Calculations on substitutional phosphorus on the oxygen site (P_O) (site 1 of 4) in strontium orthogermanate (Sr2GeO4) (space group P21/c) (1/16 substitution) with DFT-PBEsol yield a cell spin magnetic moment of 1 μ_B and a largest on-site spin moment of 0.363 μ_B.
With HISS, we obtain for SrPd2Au4 (space group I4/mmm) a theoretical electronic band gap of 0.00 eV.
With AM05, we obtain for a neutral Nb vacancy in NbCoP (space group P31m) (27-atom cell, from the pure elements) (remark: doubtful: it includes the strain energy of another functional's geometry) an E_form of 2.04 eV.
With SevenNet-l3i5+D3(BJ) (machine-learned potential), we obtain for substitutional bismuth on the mercury site (Bi_Hg) in MgHgZnS3 (space group C2) (1/5 substitution) a substitution energy of 0.49 eV.
Calculations on substitutional sulfur on the astatine site (S_At) (site 1 of 2) in LaFAt2 (space group R3m) (1/14 substitution) with HSE06+D3(BJ) (remark: doubtful: it includes the strain energy of another functional's geometry) yield a substitution energy of 1.85 eV.
With PBEsol+DMFT, we obtain for W3VS4Se4 (space group P3m1) a highest long-lived on-site d-electron moment in the paramagnetic (PM) phase of 0.528 μ_B and a highest instantaneous on-site magnetic moment of the d electrons of 1.848 μ_B.
With DFT-PBEsol, we obtain for HfNb2CN2 (space group I4mm) a B0 of 297 GPa.
With DFT-r2SCAN, we obtain for the (100) surface of Sc3Si (space group Pnma) (film 10.7 angstroms in thickness) a theoretical electronic band gap of 0.00 eV.
With r2SCAN+rVV10, we obtain for NiSb2 (space group Pa-3) a mean atomic volume of 20.3 Å³/atom. When NiSb2 (Pnnm) is measured, the volume is 20.95 Å³/atom (diffraction).
With MACE-MPA-0 (machine-learned potential), we obtain for a neutral Pd-on-Pt antisite (site 1 of 2) in Ba6Pt2PdAu (space group R3) (30-atom cell, from the pure elements) an E_form of 0.55 eV.
Calculations on CsHg2TlSe4 (space group I222) with DFT-PBEsol yield a mean atomic volume of 33.5 Å³/atom.
With MS0, we obtain for neutral antisite zirconium on the indium sublattice (Zr_In) in Zr2AgIn (space group I4/mmm) (relative to the pure elements, supercell of 32 atoms) (remark: doubtful: it includes the strain energy of another functional's geometry) an E_form of 1.48 eV.
Calculations on substitutional silver on the palladium site (Ag_Pd) (13-fold site) in Pd3Ge (space group I4/mcm) (1/24 substitution) with MS-PBEl (remark: doubtful: it includes the strain energy of another functional's geometry) yield a substitution energy of 0.73 eV.
With DFT-r2SCAN, we obtain for the (100) surface of Pt5Cu (space group C2/m) (film 17.4 angstroms in thickness) an electron work function of 5.78 eV.
Calculations on a sheet of BiSb3S2Te4 (space group Pm) (1 layer) with TASK yield a theoretical Eg (direct) of 1.620 eV.
With DD-r2SCANH, we obtain for substitutional bismuth on the calcium site (Bi_Ca) in SrCaNI (space group R3m) (1/7 substitution) a theoretical energy separation between the highest filled and lowest empty states of 1.660 eV, a cell spin magnetic moment of 1 μ_B and a largest on-site spin moment of 0.137 μ_B.